Calculated properties

| Formula | Space group | Functional | Result | expt. |
|---|---|---|---|---|
| EuSe$_2$ | I4/mcm | r²SCAN+D3 | lattice constant a 6.338 Å; lattice constant c 7.623 Å | a = 6.396, c = 7.859 Å (tetragonal, single crystal, 273 K, single-crystal X-ray diffraction) |
| B2 LaAg | - | vdW-DF2 | lattice constant a 3.942 Å | a = 3.79 Å (CsCl type) |